* Co$_6$FeGe$_3$(10-1) surface (space group P2$_1$/m, No. 11): r²SCAN surface formation energy 1.5 J m-2
* Sc4Ru2ZnGa (space group P4/mmm), (100) surface: r²SCAN surface formation energy 1.6 J m-2
* AgZn2GaSe4 (space group I-42m), (001) surface: r²SCAN surface formation energy 0.5 J m-2
* orthorhombic NiTiSi: r²SCAN volume 13 Å³ per atom; vs experiment: volume 13.19 Å³/atom (diffraction)
* ZrScLa$_2$N$_4$ (space group P-3m1, No. 164): r²SCAN elongation of the equilibrium crystal shape 1.42, flatness of the equilibrium crystal habit 1, fractional area of the dominant set of symmetry-equivalent faces on the Wulff polyhedron 47 %, average surface energy γ$_{avg}$ of the Wulff particle 1.25 J m-2, formation energy ΔE$_f$ for a 5 nm crystallite -1.584 eV atom⁻¹, sphericity of the equilibrium crystal shape 0.92
* Ba$_2$Sr$_2$Be$_2$C$_3$N$_8$ (space group P4/mbm, No. 127): PBEsol ΔSCF, scaled to measurement estimated lowest 4f→5d absorption energy of Ce³⁺ 2.62 eV
* AlBaAsO (space group Cmcm, No. 63): HSE calculated direct gap E$_g$^dir 1.00 eV, calculated band-gap energy (incl. SOC) 0.72 eV
* PaLaO$_4$(01-12) surface (space group R-3m, No. 166): GGA-PBEsol ionization potential 6.0 eV